Relaxed structures from a DFT study of C on Sb's site in Sb2S3 (Pnma)

They can include metastable forms and reference structures, such as a clean host or a free molecule. Learned potentials proposed many of the starting structures, and made any amorphous part.

A periodic cell (CS72Sb47, charge -1), relaxed in r2SCAN+rVV10:
120
Lattice="0 11.4668 -11.2231 0 -11.4668 -11.2231 -11.522 0 -11.2231" pbc="T T T"
S -11.511 -0.502 -29.775
Sb -11.513 3.199 -29.466
Sb -9.595 -1.178 -28.037
Sb -11.514 -4.567 -27.284
S -11.513 1.447 -26.955
S -7.665 1.439 -26.967
S -11.512 -2.306 -26.282
S -7.666 -2.314 -26.286
Sb -9.573 2.516 -25.666
S -9.593 -5.226 -25.527
S -9.59 6.268 -25.503
S -9.584 0.483 -24.176
S -5.707 0.462 -24.172
Sb -9.596 -3.215 -23.994
Sb -5.755 -3.196 -24.003
S -7.631 3.393 -23.452
C -11.517 -9.85 -23.438
S -11.514 -8.08 -23.432
S -11.514 3.404 -23.438
S -11.515 -4.333 -22.744
S -7.67 -4.302 -22.733
S -11.512 7.213 -22.73
S -7.684 7.185 -22.731
Sb -7.556 1.109 -22.514
Sb -11.519 1.163 -22.41
Sb -3.505 1.256 -22.235
Sb -9.578 4.532 -21.67
Sb -5.671 4.55 -21.657
Sb -9.672 -6.944 -21.64
S -9.595 -1.475 -21.367
S -5.755 -1.448 -21.36
S -1.915 -1.404 -21.363
S -9.585 10.059 -21.362
S -9.596 2.284 -20.673
S -9.646 -9.173 -20.583
S -5.705 2.297 -20.643
S -1.863 2.298 -20.583
Sb -11.512 -2.574 -20.1
Sb -7.664 -2.56 -20.107
Sb -3.813 -2.54 -20.127
Sb -7.688 8.923 -20.122
Sb -11.511 8.971 -20.101
S -11.512 5.229 -19.953
S -3.825 -6.262 -19.93
S -7.66 -6.231 -19.89
S -7.684 5.208 -19.929
S -3.846 5.237 -19.892
S -11.508 -6.276 -19.828
S -11.514 -0.538 -18.599
S -7.67 -0.536 -18.582
S -3.826 -0.529 -18.573
S -7.675 10.937 -18.572
Sb -11.511 3.158 -18.485
Sb -7.667 -8.27 -18.415
Sb -7.656 3.194 -18.439
Sb -3.836 3.2 -18.416
S -9.597 -3.457 -17.811
S -5.751 -3.452 -17.803
S -1.908 -3.441 -17.808
S -9.596 8.024 -17.808
S -5.752 8.015 -17.8
S -1.903 -7.195 -17.179
S -9.602 4.27 -17.175
S -9.575 -7.168 -17.074
S -5.716 -7.203 -17.106
S -5.793 4.262 -17.106
S -1.928 4.301 -17.076
Sb -9.581 -1.182 -16.847
Sb -5.739 -1.185 -16.817
Sb -1.906 -1.177 -16.813
Sb -5.763 10.281 -16.818
Sb -7.666 -4.575 -16.055
Sb -3.835 -4.582 -16.056
Sb -7.668 6.883 -16.059
Sb -11.509 -4.562 -16.032
Sb -3.833 6.889 -16.041
S -11.516 1.479 -15.8
S -3.773 -10.127 -15.669
S -7.736 1.334 -15.668
S -3.843 1.44 -15.745
S -11.512 -2.293 -15.057
S -7.667 -2.302 -15.079
S -3.837 -2.312 -15.063
S -3.835 9.163 -15.069
Sb -1.932 -8.812 -14.644
Sb -9.578 2.649 -14.641
Sb -5.74 -9.006 -14.432
Sb -5.772 2.461 -14.439
Sb -1.934 2.516 -14.447
S -5.756 -5.224 -14.298
S -1.911 -5.226 -14.304
S -5.752 6.241 -14.292
S -1.912 6.269 -14.274
S -1.927 0.483 -12.957
S -5.798 0.466 -12.95
S -1.451 -10.612 -12.779
Sb -9.596 -3.17 -12.773
Sb -5.754 -3.199 -12.777
Sb -1.913 -3.214 -12.772
S -10.063 0.851 -12.776
Sb -1.909 8.302 -12.774
S -3.877 3.391 -12.227
S -3.768 -8.02 -12.132
S -7.736 3.442 -12.137
S -3.837 -4.305 -11.514
S -3.822 7.194 -11.507
Sb -3.952 1.105 -11.29
Sb -8.005 1.255 -11.011
Sb -1.82 -6.941 -10.421
Sb -5.832 4.544 -10.436
Sb -1.923 4.535 -10.444
S -5.752 -1.452 -10.137
S -1.91 -1.48 -10.143
S -5.802 2.292 -9.42
S -1.91 2.289 -9.445
Sb -3.84 -2.561 -8.878
S -3.833 -0.535 -7.358
Sb -3.85 3.191 -7.213
S -1.91 -3.455 -6.586
Sb -1.916 -1.18 -5.622

A periodic cell (CS72Sb47, charge +1), relaxed in r2SCAN+rVV10:
120
Lattice="0 11.4668 -11.2231 0 -11.4668 -11.2231 -11.522 0 -11.2231" pbc="T T T"
S -11.502 -0.493 -29.794
Sb -11.477 3.194 -29.491
Sb -9.575 -1.173 -28.066
Sb -11.502 -4.556 -27.318
S -11.483 1.465 -26.961
S -7.664 1.463 -26.998
S -11.497 -2.306 -26.313
S -7.645 -2.302 -26.314
Sb -9.561 2.561 -25.705
S -9.579 -5.212 -25.564
S -9.592 6.271 -25.509
S -9.555 0.52 -24.204
S -5.737 0.476 -24.218
Sb -9.577 -3.203 -24.009
Sb -5.738 -3.211 -24.014
C -11.489 -9.869 -23.773
S -11.493 -8.178 -23.588
S -11.482 3.443 -23.412
S -7.634 3.427 -23.383
S -11.497 -4.312 -22.771
S -7.663 -4.306 -22.748
S -11.506 7.211 -22.72
S -7.678 7.184 -22.732
Sb -7.53 1.078 -22.559
Sb -11.517 1.166 -22.471
Sb -3.508 1.336 -22.257
Sb -5.641 4.528 -21.766
Sb -9.551 -6.86 -21.588
Sb -9.51 4.586 -21.642
S -9.575 -1.458 -21.405
S -5.742 -1.434 -21.392
S -1.921 -1.402 -21.38
S -9.576 10.08 -21.393
S -9.645 -9.16 -20.699
S -5.613 2.278 -20.705
S -1.798 2.311 -20.674
S -9.599 2.34 -20.575
Sb -7.681 8.94 -20.159
Sb -11.495 -2.55 -20.136
Sb -7.652 -2.537 -20.126
Sb -3.811 -2.532 -20.139
Sb -11.503 8.992 -20.142
S -3.832 -6.292 -19.923
S -7.695 -6.248 -19.92
S -7.601 5.19 -19.924
S -3.744 5.221 -19.919
S -11.493 5.253 -19.88
S -11.479 -6.26 -19.834
Sb -11.434 3.058 -18.712
S -11.498 -0.52 -18.625
S -7.662 -0.519 -18.602
S -3.823 -0.519 -18.591
S -7.661 10.951 -18.601
Sb -7.519 3.164 -18.458
Sb -7.712 -8.303 -18.383
Sb -3.748 3.159 -18.393
S -9.588 -3.443 -17.831
S -5.755 -3.439 -17.818
S -1.91 -3.44 -17.83
S -9.581 8.025 -17.829
S -5.728 8.025 -17.831
S -5.795 -7.193 -17.163
S -9.481 4.197 -17.177
S -5.658 4.29 -17.159
S -9.575 -7.154 -17.074
S -2.01 -7.247 -17.148
S -1.87 4.303 -17.077
Sb -9.572 -1.18 -16.871
Sb -5.753 10.29 -16.857
Sb -5.734 -1.177 -16.841
Sb -1.901 -1.174 -16.843
Sb -7.67 -4.552 -16.053
Sb -3.823 -4.558 -16.075
Sb -7.662 6.904 -16.089
Sb -3.824 6.912 -16.056
Sb -11.508 -4.542 -16.033
S -11.501 1.476 -15.893
S -3.782 1.464 -15.774
S -3.793 -10.099 -15.711
S -7.669 1.371 -15.71
S -11.506 -2.277 -15.065
S -7.663 -2.284 -15.076
S -3.836 -2.297 -15.074
S -3.821 9.181 -15.083
Sb -1.899 -8.656 -14.964
Sb -9.573 2.76 -14.878
Sb -5.729 -8.973 -14.469
Sb -5.726 2.499 -14.473
Sb -1.885 2.57 -14.498
S -5.755 -5.23 -14.311
S -1.902 -5.215 -14.333
S -5.733 6.243 -14.317
S -1.898 6.264 -14.286
S -5.715 0.479 -13.004
S -1.891 0.525 -12.983
S -10.013 0.758 -12.89
S -1.397 -10.772 -12.783
Sb -9.593 -3.168 -12.778
Sb -5.741 -3.211 -12.798
Sb -1.899 -3.201 -12.79
Sb -1.899 8.291 -12.78
S -3.757 -7.966 -12.193
S -3.829 3.417 -12.18
S -7.685 3.5 -12.195
S -3.814 -4.3 -11.525
S -3.814 7.177 -11.509
Sb -3.93 1.08 -11.328
Sb -7.926 1.33 -11.04
Sb -5.762 4.531 -10.531
Sb -1.87 -6.86 -10.351
Sb -1.889 4.562 -10.433
S -1.892 -1.46 -10.183
S -5.744 -1.436 -10.175
S -5.84 2.268 -9.495
S -1.849 2.316 -9.395
Sb -3.826 -2.536 -8.906
S -3.818 -0.517 -7.387
Sb -3.925 3.154 -7.239
S -1.893 -3.447 -6.619
Sb -1.911 -1.19 -5.647

A periodic cell (CS72Sb47, atomic moments summing to 0.5 μB), relaxed in r2SCAN+rVV10:
120
Lattice="0 11.4668 -11.2231 0 -11.4668 -11.2231 -11.522 0 -11.2231" pbc="T T T"
S -11.517 -0.486 -29.789
Sb -11.516 3.216 -29.497
Sb -9.598 -1.16 -28.057
Sb -11.519 -4.544 -27.297
S -11.514 1.464 -26.963
S -7.675 1.469 -26.985
S -11.518 -2.288 -26.299
S -7.666 -2.288 -26.298
Sb -9.584 2.549 -25.697
S -9.595 -5.203 -25.542
S -9.6 6.288 -25.511
S -9.586 0.518 -24.192
S -5.732 0.496 -24.187
Sb -9.602 -3.192 -24.004
Sb -5.757 -3.179 -24.016
C -11.517 -9.819 -23.6
S -11.516 -8.08 -23.499
S -11.513 3.436 -23.424
S -7.642 3.426 -23.427
S -11.519 -4.308 -22.757
S -7.676 -4.28 -22.743
S -11.518 7.224 -22.731
S -7.687 7.205 -22.735
Sb -7.586 1.108 -22.542
Sb -11.516 1.19 -22.4
Sb -3.583 1.324 -22.218
Sb -9.586 4.554 -21.661
Sb -5.697 4.567 -21.705
Sb -9.613 -6.887 -21.613
S -9.598 -1.452 -21.383
S -5.75 -1.42 -21.377
S -1.92 -1.383 -21.378
S -9.591 10.081 -21.377
S -9.608 2.307 -20.653
S -5.67 2.3 -20.689
S -9.645 -9.144 -20.621
S -1.862 2.319 -20.618
Sb -11.518 -2.543 -20.112
Sb -7.664 -2.528 -20.117
Sb -3.813 -2.519 -20.141
Sb -7.694 8.944 -20.143
Sb -11.517 8.989 -20.126
S -3.848 -6.268 -19.936
S -7.689 -6.215 -19.911
S -7.66 5.2 -19.932
S -11.517 5.259 -19.923
S -3.816 5.253 -19.907
S -11.513 -6.249 -19.841
S -11.519 -0.508 -18.612
S -7.674 -0.507 -18.594
S -3.83 -0.507 -18.588
S -7.682 10.957 -18.588
Sb -11.516 3.153 -18.537
Sb -7.696 -8.262 -18.41
Sb -7.633 3.2 -18.418
Sb -3.81 3.204 -18.407
S -9.602 -3.428 -17.827
S -5.761 -3.428 -17.814
S -1.916 -3.427 -17.819
S -9.598 8.04 -17.819
S -5.752 8.038 -17.813
S -1.934 -7.203 -17.169
S -9.579 4.263 -17.17
S -5.752 -7.17 -17.131
S -9.59 -7.15 -17.084
S -5.757 4.295 -17.13
S -1.918 4.317 -17.08
Sb -9.587 -1.16 -16.862
Sb -5.742 -1.164 -16.833
Sb -1.912 -1.161 -16.832
Sb -5.771 10.303 -16.834
Sb -3.842 -4.554 -16.071
Sb -7.678 -4.546 -16.056
Sb -7.676 6.914 -16.07
Sb -3.84 6.92 -16.053
Sb -11.52 -4.53 -16.038
S -11.518 1.517 -15.845
S -3.834 1.469 -15.762
S -3.791 -10.093 -15.681
S -7.723 1.372 -15.681
S -11.517 -2.265 -15.065
S -7.675 -2.274 -15.081
S -3.846 -2.289 -15.073
S -3.84 9.191 -15.077
Sb -1.925 -8.771 -14.695
Sb -9.59 2.694 -14.696
Sb -1.926 2.551 -14.477
Sb -5.752 -8.97 -14.445
Sb -5.761 2.495 -14.446
S -5.765 -5.205 -14.306
S -1.92 -5.204 -14.32
S -5.751 6.262 -14.304
S -1.915 6.288 -14.285
S -5.781 0.494 -12.966
S -1.922 0.519 -12.971
S -1.472 -10.637 -12.828
Sb -9.605 -3.153 -12.777
Sb -5.758 -3.181 -12.794
Sb -1.916 -3.192 -12.785
S -10.041 0.828 -12.827
Sb -1.912 8.315 -12.78
S -3.785 -7.978 -12.164
S -3.867 3.424 -12.21
S -7.724 3.488 -12.168
S -3.838 -4.281 -11.522
S -3.827 7.207 -11.512
Sb -3.923 1.108 -11.321
Sb -7.924 1.322 -10.997
Sb -5.804 4.565 -10.485
Sb -1.887 -6.888 -10.381
Sb -1.915 4.553 -10.441
S -1.915 -1.451 -10.164
S -5.763 -1.419 -10.155
S -5.837 2.299 -9.47
S -1.904 2.306 -9.435
Sb -3.846 -2.523 -8.892
S -3.837 -0.504 -7.37
Sb -3.875 3.202 -7.195
S -1.915 -3.428 -6.602
Sb -1.924 -1.161 -5.635

A periodic cell (CS36Sb23, charge +1), relaxed in HSE06 with forces of up to 0.12 eV/Å left:
60
Lattice="0 0 -11.2231 0 -11.4668 0 -11.522 0 0" pbc="T T T"
Sb -7.361 -10.318 -11.131
Sb -3.391 -10.198 -11.085
Sb -5.716 -6.97 -10.628
Sb -9.508 -6.952 -10.309
Sb -1.957 -6.868 -10.324
S -9.655 -1.434 -10.161
S -5.852 -1.424 -10.158
S -2 -1.447 -10.127
S -5.697 -9.214 -9.534
S -1.854 -9.151 -9.444
S -9.644 -9.153 -9.256
Sb -7.759 -2.524 -8.922
Sb -3.902 -2.507 -8.882
Sb -0.034 -2.502 -8.909
S -7.645 -6.298 -8.719
S -3.834 -6.315 -8.696
S -0.031 -6.256 -8.605
Sb -11.275 -8.404 -7.427
S -7.729 -0.566 -7.341
S -3.896 -0.55 -7.338
S -0.034 -0.552 -7.343
Sb -7.606 -8.322 -7.231
Sb -3.888 -8.286 -7.121
S -9.635 -3.45 -6.592
S -5.794 -3.446 -6.565
S -1.966 -3.442 -6.604
S -9.521 -7.293 -5.971
S -5.76 -7.166 -5.923
S -2.045 -7.213 -5.843
Sb -9.635 -1.216 -5.628
Sb -5.811 -1.21 -5.607
Sb -1.96 -1.215 -5.622
Sb -7.684 -4.542 -4.838
Sb -3.864 -4.525 -4.845
Sb -0.005 -4.538 -4.845
S -0.069 -9.973 -4.628
S -7.746 -10.078 -4.468
S -3.893 -10.082 -4.472
S -7.71 -2.309 -3.862
S -0.043 -2.314 -3.869
S -3.877 -2.29 -3.848
Sb -1.982 -8.642 -3.747
Sb -9.655 -8.824 -3.487
Sb -5.814 -9.015 -3.193
S -9.631 -5.187 -3.115
S -5.786 -5.208 -3.101
S -1.933 -5.185 -3.111
S -5.775 -10.987 -1.701
S -10.049 -10.713 -1.698
Sb -5.779 -3.242 -1.572
Sb -1.926 -3.235 -1.557
S -1.399 -10.835 -1.477
Sb -9.621 -3.226 -1.545
C -11.51 -9.893 -1.286
S -0.006 -8.214 -1.085
S -7.693 -8.064 -0.877
S -3.786 -8.018 -0.947
S -7.702 -4.321 -0.302
S -3.852 -4.307 -0.296
S -0.006 -4.307 -0.306

A periodic cell (CS36Sb23, net moment 1 μB), relaxed in HSE06 with forces of up to 0.13 eV/Å left:
60
Lattice="0 0 -11.2231 0 -11.4668 0 -11.522 0 0" pbc="T T T"
Sb -7.779 -10.2 -11.078
Sb -3.685 -10.198 -11.088
Sb -5.754 -6.922 -10.522
Sb -9.591 -6.956 -10.395
Sb -1.907 -6.96 -10.401
S -9.607 -1.451 -10.158
S -1.968 -1.455 -10.156
S -5.791 -1.446 -10.155
S -5.76 -9.191 -9.521
S -9.576 -9.164 -9.39
S -1.932 -9.172 -9.41
Sb -7.708 -2.542 -8.927
Sb -3.862 -2.543 -8.926
Sb -0.02 -2.503 -8.915
S -7.656 -6.277 -8.728
S -3.852 -6.288 -8.727
S -0.005 -6.296 -8.656
S -7.691 -0.582 -7.356
S -3.86 -0.581 -7.358
S -0.015 -0.556 -7.354
Sb -11.498 -8.329 -7.223
Sb -7.65 -8.277 -7.233
Sb -3.852 -8.275 -7.22
S -9.61 -3.462 -6.604
S -5.762 -3.465 -6.575
S -1.922 -3.46 -6.604
S -1.921 -7.268 -5.923
S -9.572 -7.249 -5.941
S -5.748 -7.206 -5.925
Sb -9.61 -1.222 -5.639
Sb -5.776 -1.221 -5.617
Sb -1.94 -1.219 -5.641
Sb -11.512 -4.552 -4.854
Sb -7.658 -4.571 -4.856
Sb -3.843 -4.565 -4.858
S -0.026 -9.978 -4.606
S -7.73 -10.121 -4.44
S -3.833 -10.119 -4.431
S -7.685 -2.326 -3.885
S -3.849 -2.321 -3.882
S -0.007 -2.32 -3.873
Sb -9.608 -8.854 -3.453
Sb -1.955 -8.837 -3.452
Sb -5.78 -9.054 -3.157
S -9.597 -5.193 -3.119
S -5.756 -5.197 -3.114
S -1.915 -5.193 -3.118
S -5.775 -10.943 -1.619
S -1.474 -10.651 -1.602
S -10.053 -10.65 -1.6
Sb -9.593 -3.228 -1.578
Sb -5.75 -3.211 -1.589
Sb -1.903 -3.229 -1.579
C -0.003 -9.833 -1.176
S -0.001 -8.111 -1.045
S -3.819 -8.018 -0.962
S -7.703 -8.011 -0.945
S -11.506 -4.299 -0.33
S -7.662 -4.295 -0.324
S -3.833 -4.292 -0.324

A periodic cell (CS36Sb23, charge -1), relaxed in HSE06 with forces of up to 0.20 eV/Å left:
60
Lattice="0 0 -11.2231 0 -11.4668 0 -11.522 0 0" pbc="T T T"
Sb -7.915 -10.235 -11.091
Sb -3.622 -10.234 -11.105
Sb -9.652 -6.984 -10.469
Sb -1.827 -6.997 -10.48
Sb -5.753 -6.933 -10.45
S -9.606 -1.46 -10.151
S -5.788 -1.468 -10.142
S -1.965 -1.46 -10.147
S -9.602 -9.171 -9.414
S -5.762 -9.163 -9.442
S -1.924 -9.179 -9.427
Sb -7.706 -2.563 -8.927
Sb -3.861 -2.561 -8.925
Sb -0.021 -2.509 -8.902
S -7.668 -6.251 -8.739
S -3.855 -6.251 -8.75
S -0.003 -6.301 -8.709
S -7.691 -0.592 -7.363
S -3.859 -0.589 -7.362
S -0.011 -0.554 -7.357
Sb -7.645 -8.242 -7.264
Sb -3.859 -8.235 -7.278
Sb -11.508 -8.282 -7.162
S -9.612 -3.458 -6.6
S -5.763 -3.463 -6.579
S -1.915 -3.452 -6.6
S -9.588 -7.18 -5.969
S -1.906 -7.203 -5.957
S -5.752 -7.216 -5.917
Sb -9.605 -1.21 -5.638
Sb -5.776 -1.216 -5.619
Sb -1.941 -1.203 -5.638
Sb -7.657 -4.582 -4.859
Sb -3.839 -4.575 -4.858
Sb -11.51 -4.549 -4.865
S -0.015 -9.971 -4.584
S -7.74 -10.138 -4.459
S -3.81 -10.14 -4.421
S -7.684 -2.328 -3.895
S -3.848 -2.321 -3.895
S -0.005 -2.314 -3.876
Sb -9.578 -8.876 -3.409
Sb -1.965 -8.855 -3.393
Sb -5.776 -9.117 -3.127
S -9.594 -5.185 -3.118
S -5.752 -5.188 -3.118
S -1.918 -5.178 -3.117
S -5.781 -11.005 -1.626
S -10.062 -10.62 -1.563
S -1.453 -10.612 -1.583
Sb -9.587 -3.214 -1.592
Sb -5.749 -3.193 -1.591
Sb -1.905 -3.206 -1.589
C 0.001 -9.856 -1.051
S -11.516 -8.105 -1.025
S -7.708 -8.058 -0.955
S -3.826 -8.065 -0.978
S -11.507 -4.282 -0.346
S -7.661 -4.283 -0.34
S -3.831 -4.275 -0.338

A periodic cell (CS36Sb23, charge +1), relaxed in DD-RSH-CAM:
60
Lattice="0 0 -11.2231 0 -11.4668 0 -11.522 0 0" pbc="T T T"
Sb -7.372 -10.316 -11.132
Sb -3.401 -10.199 -11.084
Sb -5.718 -6.964 -10.623
Sb -9.512 -6.954 -10.314
Sb -1.953 -6.87 -10.329
S -9.657 -1.429 -10.166
S -5.854 -1.421 -10.163
S -2.002 -1.443 -10.132
S -5.696 -9.216 -9.532
S -1.857 -9.152 -9.437
S -9.636 -9.154 -9.252
Sb -7.761 -2.526 -8.926
Sb -3.902 -2.509 -8.885
Sb -0.036 -2.504 -8.913
S -7.645 -6.299 -8.719
S -3.832 -6.311 -8.697
S -0.028 -6.253 -8.601
Sb -11.288 -8.403 -7.42
S -7.729 -0.565 -7.344
S -3.896 -0.548 -7.342
S -0.035 -0.55 -7.347
Sb -7.605 -8.329 -7.233
Sb -3.888 -8.289 -7.123
S -9.636 -3.451 -6.593
S -5.794 -3.448 -6.567
S -1.966 -3.443 -6.606
S -9.522 -7.295 -5.967
S -5.757 -7.165 -5.917
S -2.034 -7.215 -5.844
Sb -9.636 -1.212 -5.627
Sb -5.812 -1.207 -5.607
Sb -1.962 -1.212 -5.622
Sb -7.685 -4.545 -4.84
Sb -3.866 -4.528 -4.847
Sb -0.006 -4.539 -4.847
S -0.068 -9.978 -4.629
S -7.746 -10.085 -4.467
S -3.893 -10.088 -4.475
S -7.71 -2.306 -3.864
S -0.043 -2.311 -3.871
S -3.877 -2.287 -3.85
Sb -1.982 -8.648 -3.739
Sb -9.653 -8.819 -3.493
Sb -5.812 -9.016 -3.193
S -9.632 -5.186 -3.113
S -5.786 -5.208 -3.1
S -1.933 -5.186 -3.11
S -5.774 -10.99 -1.698
S -10.05 -10.713 -1.694
Sb -5.778 -3.238 -1.573
Sb -1.925 -3.231 -1.557
S -1.39 -10.837 -1.469
Sb -9.621 -3.22 -1.542
C -11.505 -9.895 -1.283
S -0.002 -8.22 -1.084
S -7.692 -8.06 -0.88
S -3.783 -8.015 -0.945
S -7.702 -4.321 -0.299
S -3.851 -4.306 -0.293
S -0.005 -4.308 -0.303

A periodic cell (CS36Sb23, net moment 1 μB), relaxed in DD-RSH-CAM with forces of up to 0.11 eV/Å left:
60
Lattice="0 0 -11.2231 0 -11.4668 0 -11.522 0 0" pbc="T T T"
Sb -7.78 -10.202 -11.079
Sb -3.687 -10.2 -11.088
Sb -5.754 -6.919 -10.522
Sb -9.592 -6.955 -10.395
Sb -1.906 -6.959 -10.401
S -1.969 -1.452 -10.16
S -9.608 -1.448 -10.162
S -5.792 -1.444 -10.159
S -5.76 -9.192 -9.517
S -9.576 -9.166 -9.385
S -1.931 -9.174 -9.404
Sb -7.71 -2.545 -8.93
Sb -3.862 -2.546 -8.928
Sb -0.021 -2.506 -8.917
S -7.657 -6.274 -8.726
S -3.851 -6.285 -8.725
S -0.005 -6.291 -8.652
S -7.691 -0.581 -7.358
S -3.861 -0.58 -7.36
S -0.015 -0.554 -7.356
Sb -11.498 -8.331 -7.223
Sb -7.649 -8.28 -7.234
Sb -3.852 -8.278 -7.221
S -9.61 -3.464 -6.605
S -5.762 -3.468 -6.575
S -1.921 -3.462 -6.605
S -1.92 -7.266 -5.921
S -9.571 -7.246 -5.939
S -5.748 -7.204 -5.92
Sb -9.61 -1.22 -5.638
Sb -5.776 -1.219 -5.616
Sb -1.94 -1.217 -5.64
Sb -11.511 -4.553 -4.855
Sb -7.658 -4.573 -4.857
Sb -3.843 -4.567 -4.859
S -0.027 -9.979 -4.61
S -7.731 -10.126 -4.442
S -3.834 -10.123 -4.433
S -7.685 -2.323 -3.885
S -3.85 -2.318 -3.882
S -0.007 -2.317 -3.873
Sb -9.607 -8.849 -3.458
Sb -1.957 -8.831 -3.457
Sb -5.78 -9.053 -3.159
S -9.597 -5.194 -3.117
S -5.755 -5.198 -3.112
S -1.915 -5.194 -3.116
S -5.775 -10.945 -1.618
S -10.056 -10.653 -1.602
S -1.47 -10.654 -1.604
Sb -9.592 -3.225 -1.576
Sb -5.75 -3.207 -1.588
Sb -1.902 -3.225 -1.577
C -0.002 -9.836 -1.175
S 0 -8.115 -1.047
S -3.819 -8.016 -0.962
S -7.703 -8.009 -0.944
S -11.504 -4.301 -0.327
S -7.661 -4.297 -0.321
S -3.832 -4.294 -0.321

A periodic cell (CS36Sb23, charge -1), relaxed in DD-RSH-CAM with forces of up to 0.13 eV/Å left:
60
Lattice="0 0 -11.2231 0 -11.4668 0 -11.522 0 0" pbc="T T T"
Sb -7.91 -10.236 -11.089
Sb -3.627 -10.237 -11.104
Sb -9.65 -6.98 -10.464
Sb -1.829 -6.994 -10.475
Sb -5.753 -6.93 -10.454
S -9.607 -1.455 -10.156
S -1.965 -1.455 -10.151
S -5.789 -1.465 -10.146
S -9.602 -9.171 -9.408
S -5.763 -9.163 -9.438
S -1.925 -9.179 -9.421
Sb -7.708 -2.566 -8.93
Sb -3.861 -2.564 -8.929
Sb -0.022 -2.512 -8.904
S -0.002 -6.294 -8.705
S -7.67 -6.249 -8.737
S -3.854 -6.25 -8.748
S -7.691 -0.591 -7.366
S -3.86 -0.588 -7.364
S -0.012 -0.552 -7.359
Sb -7.646 -8.247 -7.263
Sb -3.86 -8.24 -7.279
Sb -11.507 -8.286 -7.163
S -9.612 -3.46 -6.601
S -5.763 -3.466 -6.58
S -1.914 -3.454 -6.601
S -9.587 -7.18 -5.965
S -1.906 -7.206 -5.952
S -5.754 -7.213 -5.913
Sb -9.605 -1.208 -5.637
Sb -5.776 -1.216 -5.62
Sb -1.941 -1.201 -5.638
Sb -7.657 -4.585 -4.86
Sb -3.839 -4.576 -4.859
Sb -11.51 -4.55 -4.866
S -0.014 -9.971 -4.588
S -7.738 -10.141 -4.461
S -3.811 -10.142 -4.422
S -7.683 -2.326 -3.894
S -3.849 -2.318 -3.894
S -0.005 -2.311 -3.875
Sb -9.575 -8.871 -3.416
Sb -1.968 -8.848 -3.4
Sb -5.778 -9.113 -3.13
S -9.595 -5.188 -3.115
S -5.752 -5.19 -3.116
S -1.917 -5.179 -3.115
S -5.781 -11.005 -1.624
S -10.064 -10.626 -1.566
S -1.446 -10.617 -1.589
Sb -9.586 -3.211 -1.59
Sb -5.748 -3.19 -1.59
Sb -1.903 -3.203 -1.587
C -11.52 -9.86 -1.054
S -11.515 -8.111 -1.027
S -7.708 -8.055 -0.953
S -3.826 -8.063 -0.977
S -11.506 -4.285 -0.342
S -7.66 -4.286 -0.336
S -3.829 -4.277 -0.334
